DFT results

HSEsol run on tetragonal AgCsCl2(100), thickness t = 12.4 Å finished: calculated band gap = 3.56 eV; vs measured: AgCsCl2 (Cmcm): optical gap = 4.38 eV (powder, indirect, microcrystals grown with NaCl additive (Na/Ag = 0.5), Tauc plot)
SG4 run on Hf5Te4 (I4/m), point defect Y_Hf (12-fold site), 10% Y doping finished: density of states within about 0.4 eV of the Fermi level = 0.624 states/eV per atom
PBEsol run on Co4RuSi5(101) (P4/mmm), thickness t = 11.1 Å finished: surface energy = 2.15 J/m²
PBEsol run on Cu3SrO4 (P4/mmm), point defect Ar_i×, vs. pure elements, 32 atoms/cell (remark: doubtful) finished: formation energy = 2.59 eV
EAM (force field) run on AlCu5Co (I4mm) finished: bulk modulus = 104 GPa
PBEsol+SOC run on AlB2-type YB2 finished: density of states within about 0.4 eV of the Fermi level = 0.346 states/eV per atom
HSE06 run on Ti3Hf2C2N3 (Imm2), neutral N vacancy (site 2 of 3), 50-atom cell, from the pure elements (remark: doubtful: it includes the strain energy of another functional's geometry) finished: formation energy = 2.52 eV
PBEsol run on AlGaNAs(110) (Pmn2_1), thickness t = 12.6 Å finished: mean distance to the nearest neighbour = 2.021 Å, distance between the film's outermost nuclei = 14.25 Å, shortest distance between two atoms = 1.821 Å
vdW-DF-cx run on Sn3Au3CuIn2 (P3m1), point defect Vac_In× (4-fold site), supercell size: 36 atoms finished: density of states within about 0.4 eV of the Fermi level = 0.368 states/eV per atom
PBEsol run on Li6PO5Br (F-43m), neutral Br vacancy, 52-atom cell finished: net spin moment of the cell = 1 μB, largest spin moment on one atom = 0.007 μB
r2SCAN run on Nb2Ta4HfC7 (P-1), point defect H_i×, supercell size: 28 atoms finished: density of states within about 0.4 eV of the Fermi level = 0.264 states/eV per atom
PBEsol run on AgMg2Ca3 (P4/mmm), point defect Mn_Mg, substituted fraction x = 1/8 finished: substitution energy = 1.68 eV
optB88-vdW run on Pt2Ti2Mg (P4/mbm) finished: calculated band gap = 0.00 eV
r2SCAN run on Sr5Zn6 (Cmmm), neutral Zn vacancy (site 1 of 3), 33-atom cell finished: largest shift of a host atom = 0.183 Å
r2SCAN run on Sc3Se2S (Immm), (001) surface, 5.7 Å film finished: surface energy = 0.79 J/m²
r2SCAN run on Ir2CaB2 (Fddd) finished: lattice constant a = 5.948 Å, lattice constant b = 9.243 Å, lattice constant c = 10.66 Å, density = 10.12 g/cm³, mean distance to the nearest neighbour = 2.252 Å, shortest distance between two atoms = 2.070 Å; vs measured: a = 5.877, b = 9.257, c = 10.727 Å (diffraction, on the paper's own axes)
optB88-vdW run on Zr4Al (I4/m), (001) surface, 4.2 Å film finished: calculated band gap = 0.00 eV
r2SCAN+SOC run on SnI2O6F2 (P2_1), nanosheet, number of layers: 2 (remark: doubtful) finished: ionization energy = 7.33 eV
PBEsol run on Pt3Ni4 (Immm) finished: bulk modulus = 249 GPa
r2SCAN run on Ag3Pt (Pm-3m), point defect Co_Pt, substituted fraction x = 1/8 finished: lattice constant a = 4.048 Å, mean distance from the doped site to its 12 nearest neighbours = 2.844 Å, change in volume per atom = -0.277 %
r2SCAN run on CrRuP2(110) (Pmc2_1), thickness t = 8.1 Å finished: mean distance to the nearest neighbour = 2.324 Å, distance between the film's outermost nuclei = 7.493 Å, shortest distance between two atoms = 2.242 Å
PBEsol run on TiCu3O4 (Cm) finished: density of states within about 0.2 eV of the Fermi level = 0.511 states/eV per atom
r2SCAN run on Cr2Ga2Se3S3 (Cm) finished: largest spin moment on one atom = 3.097 μB
HSEsol run on Sn3Ge2SiN8 (R3m), point defect C_N (site 1 of 4), substituted fraction x = 1/32 (remark: doubtful) finished: calculated widest gap near the Fermi level = 0.755 eV, calculated gap between filled and empty levels = 0.755 eV